Simulation summary

Compound  Symmetry  Case  lab value  Method  Remark  Result
CaAlSi  P21/c, monoclinic  -  -  r2SCAN  -  atomic volume 22 Å³ per atom
Y2TaReN6  Pc, monoclinic  -  -  r2SCAN  -  atomic volume 12 Å³ per atom
Cs2CaBr4  Pbam, orthorhombic  -  -  r²SCAN+rVV10  -  theoretical direct gap Eg^dir 4.65 eV
K2AuBi  Cmcm  -  -  r2SCAN  -  partial charge on gold from Bader analysis -0.71 e
HfNi3Al2  P63/mmc, hexagonal  -  -  r2SCAN  -  total magnetic moment per atom 0.0 μB/atom
La2GaGe2  P4/mbm  -  -  r2SCAN  -  ΔEf -0.8 eV atom⁻¹
K2TlCl3  Immm, orthorhombic  -  -  r²SCAN+rVV10  -  atomic volume 31 Å³ per atom
rubidium triborate  Fdd2, orthorhombic  -  RbB3O5 (P212121): volume = 12.75 Å³/atom (diffraction)  PBE  -  atomic volume 14 Å³ per atom
Bi3AlO6  R3, rhombohedral  -  -  r²SCAN+rVV10  -  D_calc 8.95 g/cm^3; energy relative to competing phases 157 meV/atom; cohesive energy 4.52 eV atom⁻¹
Ra2SrWO6  C2/m, monoclinic  -  -  r2SCAN  -  atomic volume 16 Å³ per atom
K2P3  Fmmm, orthorhombic  -  -  LAK  -  atomic volume 29 Å³ per atom
ordered Rb0.2K0.8Cl  Pmmm, orthorhombic  -  -  r²SCAN+rVV10  -  atomic volume 35 Å³ per atom
Cs2Li2TiSe4  P42/mcm, tetragonal  -  -  r²SCAN+rVV10  -  ΔEf -1.5 eV atom⁻¹
ordered LiBa0.5Ca0.5N  P21/m, monoclinic  -  -  r2SCAN  -  atomic volume 16 Å³ per atom
YbBrF  P4/nmm, tetragonal  -  -  r2SCAN  -  atomic volume 21 Å³ per atom
Cs2Ag2TiS4  P42/mcm  -  -  r²SCAN+rVV10  -  ΔEf -1.2 eV atom⁻¹
Li3MoBr6  P31m  -  -  r²SCAN+D4  -  atomic volume 27 Å³ per atom
NiMn(PO4)2  C2/m, monoclinic  -  -  r2SCAN  -  maximum atomic magnetic moment μ_max 2.48 μ_B; magnetic polarization J 0.00 T; energy of the lowest non-ferromagnetic order relative to the ferromagnetic state -8 meV per magnetic atom
LiMn3O6  Pnnm  -  -  r²SCAN+U  -  D_calc 4.53 g/cm^3; Fermi-level density of states 0.184 per eV per atom
MgMn2P2  P-3m1, trigonal  -  -  r2SCAN  -  total magnetic moment per atom 0.0 μB/atom
KCd2InCl6  Fm-3m, cubic  -  -  r²SCAN+rVV10  -  D_calc 3.59 g/cm^3; energy relative to competing phases 64 meV/atom; cohesive energy 2.89 eV atom⁻¹
lithium yttrium tungstate  P2, monoclinic  -  LiYW2O8 (wolframite type, P2/c): density = 6.73 g/cm³ (single crystal)  r2SCAN  -  D_calc 6.64 g/cm^3; energy relative to competing phases 15 meV/atom; cohesive energy 6.43 eV atom⁻¹
CeRu2Zn5  Immm  -  -  r2SCAN  -  D_calc 8.40 g/cm^3; energy relative to competing phases 130 meV/atom; cohesive energy 3.17 eV atom⁻¹; Fermi-level density of states 0.56 per eV per atom
ZrFe2Si2  I4/mmm  -  -  PBE  -  D_calc 6.23 g/cm^3; energy relative to competing phases 8 meV/atom; cohesive energy 5.69 eV atom⁻¹; Fermi-level density of states 0.72 per eV per atom
BaCoF4  Cmc21  -  -  a test of r²SCAN+U's magnetic order (no splitting calculated)  -  mean AM spin splitting at the HSE06 level 0.000 eV
VAu3  Pm-3m, cubic  -  -  PBE  -  D_calc 15.24 g/cm^3; energy relative to competing phases 113 meV/atom; cohesive energy 3.55 eV atom⁻¹; Fermi-level density of states 1.03 per eV per atom
NiFe2Cl8  C2/m, monoclinic  -  -  r²SCAN+U  -  total magnetic moment per atom 0.0 μB/atom
Gd2Mn2C3  C2/m  -  -  r2SCAN  the magnetic order is undecided  maximum atomic magnetic moment μ_max 6.97 μ_B; magnetic polarization J 0.00 T; magnitude of the spin polarization at the Fermi level 0.0 %; energy of the lowest non-ferromagnetic order relative to the ferromagnetic state -54 meV per magnetic atom
Li3Ag2F6  P1  -  -  r2SCAN  -  total magnetic moment per atom 0.0 μB/atom
potassium permanganate  I41/a, tetragonal  -  KMnO4 (Pnma): volume = 16.20 Å³/atom (diffraction)  PBE  -  atomic volume 17 Å³ per atom
manganese telluride  P63/m, hexagonal  -  -  PBEsol  the magnetic order is undecided  total magnetic moment per atom 0.0 μB/atom
BaAu2Pb2  P4/nmm, tetragonal  spin-paired calculation  -  r2SCAN  -  D_calc 10.97 g/cm^3; cohesive energy 3.44 eV atom⁻¹; Fermi-level density of states 0.46 per eV per atom